Crystal & Symmetry & System & experimental value & Functional & Remark & Result \\
\hline
SnPbSi2O8 & Pmmm & - & - & HSE06@PBE & - & theoretical electronic band gap 1.8 eV \\
ScTaO4 & P21 & - & - & PBE & - & density 7.181 g cm⁻³; mean nearest-neighbour distance 2.027 Å; lattice parameter a 5.058 Å; unit-cell edge length b 5.096 Å; lattice parameter c 5.277 Å; conventional unit-cell parameter β 99.69 degrees \\
AsCl6K2Na & Fm-3m & pressurized to 2 GPa & - & r2SCAN & - & hole effective mass (harmonic mean over directions) 2.153 m₀ \\
A15 GaMo3 & Pm-3n & - & - & PBEsol & - & average DOS within approximately ±0.2 eV of the Fermi level 0.448 states/eV per atom \\
Fe6MnPt & Cmmm & - & - & PET-OMat-S (machine-learned potential) & - & lowest q = 0 optical phonon frequency ν_opt (minus sign if imaginary) 120.1 1/cm \\
D03 Fe3Ga & Fm-3m & - & ordered moment = 2.18 μB (for Fe, 298 K, site D) & WC & - & average DOS within approximately ±0.2 eV of the Fermi level 0.834 states/eV per atom; ⟨vF⟩ 2.514 10⁵ m/s; spin polarization near the Fermi level -35.82 %; maximum local spin moment 2.383 μB \\
Cs2ZnS2 & Ibam & +4.5% biaxial strain in the (001) plane & - & LDA & - & V/N 32 A^3/atom \\
InFeNAs & P3m1 & - & - & r²SCAN+rVV10 & - & average DOS within approximately ±0.2 eV of the Fermi level 0.478 states/eV per atom \\
MgW2 & Fd-3m & - & - & LDA & - & average DOS within approximately ±0.2 eV of the Fermi level 0.987 states/eV per atom \\
AlAs2In2P & Imm2 & - & - & rev-vdW-DF2 & - & theoretical electronic band gap 0.3 eV \\
CoNiSi2 & Pmc21 & (010) biaxial strain, ε∥ = +3%, ε⊥ = 0 & - & PET-OMAD-S (machine-learned potential) & - & E(ε) − E(0) 26.72 meV/atom; ⟨σ∥⟩ (tension positive) 11.41 GPa \\
BePbSTe & R3m & - & - & PET-OMAD-S (machine-learned potential) & - & lowest q = 0 optical phonon frequency ν_opt (minus sign if imaginary) 18.34 1/cm \\
CaNa2O4Sn & C2/m & (010) plane strained biaxially by -0.8% & - & LDA & doubtful: it includes the strain energy of another functional's geometry & E(ε) − E(0) -2.596 meV/atom \\
IrCu2 & I4/mmm & -1% biaxial strain in the (110) plane & - & PBE & - & average DOS within approximately ±0.2 eV of the Fermi level 0.894 states/eV per atom; ⟨vF⟩ 3.757 10⁵ m/s \\
ε-Cu3Sn & Pmmn & - & a = 4.32, b = 5.49, c = 4.74 Å (diffraction, on the paper's own axes), density = 8.9 g/cm³ (orthorhombic Cu3Ti type) & LDA & - & lattice parameter a 4.208 Å; unit-cell edge length b 5.386 Å; lattice parameter c 4.734 Å; density 9.574 g cm⁻³; mean nearest-neighbour distance 2.566 Å; shortest center-to-vertex distance in the Cu coordination polyhedron 2.533 Å \\
Cu2PbSe4Sn & I-4 & - & - & PBE & - & E_f -0.3 eV atom⁻¹ \\
OPb3Sn & Pm-3m & - & - & PBEsol & - & lowest q = 0 optical phonon frequency ν_opt (minus sign if imaginary) 32.10 1/cm \\
Ba2O6SnZr & P4/mmm & - & - & PBE & - & Voigt–Reuss–Hill shear modulus 89.80 GPa; VRH Young's modulus 222.7 GPa; Poisson's ratio (Voigt–Reuss–Hill average) 0.240; polycrystalline longitudinal sound velocity 6.355 km s⁻¹; speed of sound (shear waves, polycrystal) 3.717 km s⁻¹ \\
Sb4Sc2Te9 & - & nanosheet & - & PBEsol & - & ionisation energy 5.0 eV \\
Hf4Si8Ta3Zr & Pmm2 & - & - & PET-OMat-S (machine-learned potential) & without LO-TO splitting & top zone-centre optical mode 361 1/cm \\
HfSnSe4 & - & sheet, -1% uniaxial strain along a shortest lattice vector & - & PBE & - & work function 5.8 eV \\
Ti2Mo2CN3 & Imm2 & - & - & PBE+D2 & - & average DOS within approximately ±0.2 eV of the Fermi level 0.358 states/eV per atom \\
elpasolite cesium silver indium chloride & - & - & - & PBE0@PBE & - & theoretical electronic band gap 3.2 eV \\
KSbO3 & Fd-3m & - & - & PBE+D3 & doubtful: it includes the strain energy of another functional's geometry & E − E(R-3) 65.08 meV/atom \\